First-principles data

Crystal & Space group & Case & Method & Remark & Result & measured \\
\hline
Nb$_3$Se$_2$ & I4/mmm, No. 139 & - & r2SCAN+rVV10 & - & orientationally averaged coefficient of linear thermal expansion α$_L$ at 300 K from fully quasiharmonic r²SCAN calculations 8.7 ppm/°C; r²SCAN coefficient of thermal expansion along the direction of lowest expansion at 300 K 6.8 ppm/°C; maximum coefficient of linear thermal expansion in any direction at 300 K (r2SCAN) 9.0 ppm/°C & - \\
Cu$_4$HfSe$_4$ & P$\bar{4}$3m, No. 215 & - & DFT (r2SCAN) & - & compression modulus 69 GPa & - \\
Ba$_7$Mo$_4$O$_{19}$ & C2/m, No. 12 & - & r2SCANh & - & ΔE$_f$ -2.79 eV/atom & - \\
ordered BiSbTe$_{1.5}$Se$_{1.5}$ & R3m, No. 160 & plane: (1 0 1), donors: 5, acceptors: 5, bias: 0.3, share: 50 & HSE06's form (at 50% exact exchange) with spin-orbit coupling & - & calculated minimum direct gap minus fundamental gap 0.00 eV; n-region electron density-of-states mass m$_{de}$ 0.29 mₑ & - \\
tetragonal lead titanium oxide & P4mm, No. 99 & - & r2SCAN+U & - & r2SCAN+U BTE 4ph share of heat-carrying phonon scattering at T = 300 K 15.3 % & - \\
zirconium nickel tin half-Heusler & - & - & hybrid DFT (HSE06) & - & calculated E$_g$^dir 1.23 eV; calculated E$_g$^SOC 0.59 eV & smallest direct gap = 1.0 eV (half-Heusler, single crystal, optical reflectivity with Kramers-Kronig analysis), band gap = 0.45 eV (half-Heusler, single crystal, optical reflectivity with Kramers-Kronig analysis) \\
ZnBeSe$_2$ & I$\bar{4}$2d, No. 122 & - & DFT (r2SCAN) & - & clamped-ion permittivity ε$_∞$ computed with the r2SCAN functional 5.99 & - \\
Ba$_6$Mg$_{23}$ & Fm$\bar{3}$m, No. 225 & - & DFT (r2SCAN) & the magnetic order is undecided & highest magnetic moment on any atom 0.03 Bohr magnetons; net magnetization 0.01 T; absolute value of the spin polarization at E$_F$ 1 % & - \\
In$_2$PbSe & I$\bar{4}$2d, No. 122 & - & r2SCAN+rVV10 & - & density 6.32 g cm⁻³; energy above the convex hull of competing phases 133 meV per atom; cohesive energy per atom 2.98 eV/atom; Fermi-level density of states 0.02 per eV per atom & - \\
CdAlSbTe & Pmn2$_1$, No. 31 & - & HSEsol & - & static dielectric constant κ 10.8 & - \\
NbVW$_2$ & Immm, No. 71 & - & DFT (r2SCAN) & - & volume per atom 15.7 Å^3/atom & - \\
CdSb$_4$Te$_7$ & P$\bar{3}$m1, No. 164 & - & r2SCAN+D4 & - & ΔE$_f$ -0.18 eV/atom & - \\